CHGNet 0.3.0 (machine-learned potential) run on MnCoPd3Ni3 in P-4m2, #115, -2% (001) biaxial strain finished: cell volume per atom = 12.8 Å³ per atom
rigid-ion Morse (force field) run on K2NiF4-type Ca2SiO4 in I4/mmm finished: cell volume per atom = 11.0 Å³ per atom [observed: Ca2SiO4 (P21/c): volume 12.32 Å³/atom (diffraction)]
PBEsol run on Ag5AsS4 in Cmc21, #36 finished: cell volume per atom = 19.6 Å³ per atom
SevenNet-0 (machine-learned potential) run on TiTaNbC3 in P-3m1, #164, under 4 GPa pressure finished: cell volume per atom = 10.8 Å³ per atom
MS2 run on NbIrCo2 in P4/mmm, #123 finished: cell volume per atom = 12.7 Å³ per atom
PBE+D3(BJ) run on Rb3Cl2Br in P-6m2, #187 finished: cell volume per atom = 37.4 Å³ per atom
rev-vdW-DF2 run on 1T-PdTe2 finished: cell volume per atom = 24.7 Å³ per atom [observed: volume 23.90 Å³/atom (113 K, diffraction)]
LDA run on β-Sn3N4 in P63/m finished: cell volume per atom = 15.9 Å³ per atom
WC run on CrFe2Al in Fm-3m finished: cell volume per atom = 11.1 Å³ per atom
LDA run on In6PAs5 in P3m1, #156, +2.4% (0001) biaxial strain finished: cell volume per atom = 28.1 Å³ per atom
PET-OMAD-S (machine-learned potential) run on SiC in I-4m2, +2% biaxial strain in the (001) plane finished: cell volume per atom = 10.9 Å³ per atom [observed: unstrained SiC (27-layer polytype, R3m): volume 10.34 Å³/atom (diffraction)]
LDA run on 3R-NbS2 in R3m, #160 finished: cell volume per atom = 18.1 Å³ per atom
MACE-MPA-0 (machine-learned potential) run on CuSn4 in Ccce finished: cell volume per atom = 24.6 Å³ per atom
PBE+D3 run on InGa3Sb4 in Amm2, #38 finished: cell volume per atom = 31.3 Å³ per atom
spline MEAM (force field) run on bcc Ta, +1.5% (110) biaxial strain finished: cell volume per atom = 18.6 Å³ per atom [observed: unstrained Ta (Im-3m): volume 18.01 Å³/atom (diffraction)]
PBEsol run on Ba4Se3O in Pm-3m, #221 finished: cell volume per atom = 32.7 Å³ per atom